Ca3Fe2O5Br2 (space group I4/mmm); PBEsol+DMFT; long-time d-shell moment in the paramagnet (maximum over sites): 4.600 μB; max. d-shell μ<sub>inst</sub>: 4.636 μB
rhombohedral SnGeSeTe (space group R3m); PET-MAD-S 1.6 (machine-learned potential); V/N: 28.5 Å^3/atom
triclinic InSeCl<sub>7</sub> (space group P1), at 1 GPa; rev-vdW-DF2; V/N: 26.4 Å^3/atom
rhombohedral La<sub>2</sub>Rh<sub>3</sub>Al (space group R-3m); PBEsol; average DOS within approximately ±0.2 eV of the Fermi level: 0.401 states/eV per atom; G<sub>VRH</sub>: 44.57 GPa; E<sub>VRH</sub>: 119.5 GPa; elastic stiffness constant C<sub>11</sub>: 202.3 GPa; elastic stiffness constant C<sub>12</sub>: 60.54 GPa; elastic stiffness constant C<sub>13</sub>: 93.72 GPa
triclinic Fe<sub>4</sub>As<sub>3</sub>PSe<sub>4</sub> (space group P1), ordered, space group P1, 40% unlike pairs; HSE06; calculated bandgap energy: 1.29 eV
tetragonal HfO<sub>2</sub>; r2SCAN0; calculated direct gap E<sub>g</sub>,dir: 7.572 eV; vs experimental value: HfO2 (monoclinic, P21/c): smallest direct gap = 5.61 eV (powder, 300 K, diffuse reflectance)
Hf3NbC2Si2 (space group P3m1), +4.5% uniaxial strain along [1-100]; TM; average DOS within approximately ±0.2 eV of the Fermi level: 0.414 states/eV per atom
orthorhombic Mg<sub>4</sub>La<sub>2</sub>PtCd (space group Amm2); r2SCAN; average DOS within approximately ±0.2 eV of the Fermi level: 0.591 states/eV per atom; G<sub>VRH</sub>: 24.14 GPa; E<sub>VRH</sub>: 62.54 GPa; VRH Poisson's ratio: 0.295; isotropic aggregate V<sub>P</sub>: 3.834 km/s; polycrystalline transverse sound velocity: 2.067 km/s
monoclinic Mn<sub>2</sub>SiGe (space group P2<sub>1</sub>); r2SCAN; V/N: 12.6 Å^3/atom
tetragonal In<sub>2</sub>GaAl<sub>2</sub>P<sub>5</sub> (space group I-4m2); r2SCAN+SOC; formation energy: -0.54 eV/atom
rhombohedral IrAlF<sub>6</sub> (space group R-3); r2SCAN+SOC; calculated bandgap energy: 2.48 eV
trigonal Au<sub>2</sub>In<sub>2</sub>Sb (space group P3m1); WC (remark: doubtful: it includes the strain energy of another functional's geometry); formation energy: -0.03 eV/atom